tetragonal BaTiO<sub>3</sub> / GW (G0W0 from LDA) / theoretical electronic band gap 3.39 eV; vs measured: band gap = 3.3 eV (n-type)
HfZrSnS6 (P3m1) / HSE06@PBE / theoretical electronic band gap 1.75 eV
CuP<sub>2</sub> (P2<sub>1</sub>/c, no. 14), +0.75% shear deformation between [010] and [001] / GGA-PBE / theoretical electronic band gap 0.84 eV; vs measured: unstrained CuP2 (P21/c): band gap = 1.55 eV (optical absorption edge at room temperature)
cubic perovskite PbSnO<sub>3</sub> (Pm-3m, no. 221), Pm-3m starting model / GW (G0W0 from PBE) / theoretical electronic band gap 2.22 eV; vs measured: PbSnO3 (Fd-3m): band gap = 2.8 eV (powder, UV-vis diffuse reflectance)
Bi2TiAlO6 (P4/mmm, #123), at 6 GPa / r²SCAN / theoretical electronic band gap 0.00 eV
GaAl<sub>2</sub>Sb<sub>3</sub> (Imm2, no. 44) / optB88-vdW / theoretical electronic band gap 0.68 eV
Ca<sub>3</sub>H<sub>2</sub>I<sub>4</sub> (I4/mmm, no. 139) / r²SCAN+rVV10 / theoretical electronic band gap 2.73 eV
ordered BaZr<sub>0.5</sub>Ti<sub>0.5</sub>O<sub>3</sub> (P4/mmm, no. 123), +3% axial strain along [110] at fixed cross-section / PBE0 / theoretical electronic band gap 3.88 eV; vs measured: unstrained BaZr0.5Ti0.5O3 (alloy, Pm-3m): band gap = 3.3 eV (diffuse reflectance)
Ba<sub>3</sub>SnHf<sub>2</sub>O<sub>9</sub> (P4/mmm, no. 123) / r²SCAN / theoretical electronic band gap 3.40 eV
Li<sub>2</sub>As<sub>3</sub> (C2/m, no. 12) / GW (G0W0 from PBE) / theoretical electronic band gap 1.04 eV
MoSSe, sheet / GGA-PBEsol / theoretical electronic band gap 1.71 eV
ordered AlSb<sub>0.25</sub>As<sub>0.75</sub> (Amm2, no. 38) / PBE0@PBE / theoretical electronic band gap 2.02 eV
FeIn2S4 (Fd-3m), spins alternating (001) planes / GGA-PBEsol / theoretical electronic band gap 0.00 eV; vs measured: FeIn2S4 (alloy, Fd-3m): band gap = 1.46 eV (20 K, optical transmission)
SnPbGeSi3N8 (Pm), +2% biaxial strain in the (001) plane / HSE06@PBE / theoretical electronic band gap 2.29 eV
Nb3AsP2 (Cm), Cm order with 25% unlike pairs / LAK / theoretical electronic band gap 0.00 eV
HfTaNbSi<sub>6</sub> (P2, no. 3) / GGA-PBEsol / theoretical electronic band gap 0.00 eV
ordered Cd<sub>0.5</sub>Zn<sub>0.5</sub>Te (P3m1, no. 156), ε<sub>biax</sub> = -0.8% in the (0001) plane / HSE / theoretical electronic band gap 1.47 eV
FeI<sub>2</sub>, free-standing 2D crystal / DFT-LDA / theoretical electronic band gap 0.00 eV
ScGaO<sub>3</sub> (P6<sub>3</sub>/mmc, no. 194), +2.4% (11-20) biaxial strain, out-of-plane dimension fixed / GGA-PBEsol / theoretical electronic band gap 2.51 eV
InGa3O6 (Cm), +2% biaxial strain in the (010) plane, other dimensions held / GGA-PBEsol / theoretical electronic band gap 1.57 eV; vs measured: In0.5Ga1.5O3 (alloy, monoclinic beta-Ga2O3 type (dominant), C2/m): band gap = 4.55 eV (film)
PbZrO3 (Amm2), -3% biaxial strain in the (100) plane / HSE06@PBE / theoretical electronic band gap 3.65 eV
NaLi<sub>2</sub>H<sub>3</sub> (P-3m1, no. 164), +2% axial strain along [11-20] at fixed cross-section / GW (G0W0 from PBE) / theoretical electronic band gap 5.75 eV
CdHgZnS<sub>3</sub> (P3m1, no. 156), +4.5% shear deformation between [1-100] and [11-20] / HSE06@PBE / theoretical electronic band gap 1.43 eV
ordered Sn<sub>0.2</sub>Si<sub>0.8</sub>C (R3m, no. 160), ε<sub>biax</sub> = +0.75% in the (10-10) plane / GFN1-xTB (tight binding) / theoretical electronic band gap 1.77 eV
WMo<sub>5</sub> (P4/mmm, no. 123), under uniaxial strain of -1.6% in the [001] direction / DFT-LDA / theoretical electronic band gap 0.00 eV
ScInO<sub>3</sub> (P6<sub>3</sub>/mmc, no. 194) / GGA-PBEsol / theoretical electronic band gap 2.01 eV
B2 TiPt, pressure: 9 GPa / r²SCAN / theoretical electronic band gap 0.00 eV
ordered W<sub>0.5</sub>Mo<sub>0.5</sub>S<sub>0.5</sub>Se<sub>1.5</sub> (P3m1, no. 156) / GFN1-xTB (tight binding) / theoretical electronic band gap 1.25 eV
Y<sub>2</sub>O<sub>2</sub>Te (I4/mmm, no. 139), ε<sub>biax</sub> = +2% in the (001) plane / HSE06@PBE / theoretical electronic band gap 1.73 eV
Mg2HfZrO6 (Fm-3m) / HSE06@PBE / theoretical electronic band gap 2.23 eV
InGa<sub>2</sub>N<sub>3</sub> (Cm, no. 8) / HSE06@PBE / theoretical electronic band gap 1.87 eV
ordered InAs<sub>0.5</sub>P<sub>0.5</sub> (P-4m2, no. 115), +2% axial strain along [001] at fixed cross-section / GGA-PBE / theoretical electronic band gap 0.00 eV